(010) ordered Ga0.5Al0.5N surface in Cm, monoclinic, t_film = 4.8 Å by r²SCAN => ionization energy 5.69 eV
tsumgallite (HGaO2), (010) slab, t_film = 4.5 Å by HSE06@PBE => ionization energy 9.88 eV
(11-20) ordered Sc0.5In0.5N surface in P3m1, trigonal, t_film = 3.5 Å by GGA-PBEsol => ionization energy 4.54 eV
Pt3S3Te2Se, sheet by GGA-PBEsol (remark: doubtful) => ionization energy 4.88 eV
ordered In0.5Ga0.5Se0.5Te0.5, neutral point defect Te(Se) in a sheet, 36-atom simulation cell by HSE (remark: doubtful) => ionization energy 6.14 eV
AlCl3 in C2/m, monoclinic, sheet, 1L by HSE06@PBE => ionization energy 8.89 eV
ordered Zr0.5Ti0.5NI in Pmm2, orthorhombic, sheet, 1L by LDA (remark: doubtful) => ionization energy 5.70 eV
ZnSe, (110) film, approx. thickness 10 Å, S instead of the outermost Se by GGA-PBEsol => ionization energy 5.75 eV
ordered Sb2S1.5Se0.5Te, point defect Sn(Sb) (site 3 of 4) in a sheet, 1 out of 16 by GGA-PBEsol (remark: doubtful) => ionization energy 5.01 eV
(100) ordered In0.5Ga0.5P0.5As0.5 surface in Pmn2_1, orthorhombic, t_film = 8.3 Å by GGA-PBE => ionization energy 5.15 eV
(11-20) ordered CdS0.4Se0.2Te0.4 surface in R3m, rhombohedral, t_film = 6.5 Å by GGA-PBEsol => ionization energy 5.52 eV
3R-WS2 in R3m, sheet, 3 layers by PBE0 (remark: doubtful) => ionization energy 5.73 eV; vs expt.: WS2 (R3m): ionisation energy 5.74 eV (film, 1 layer)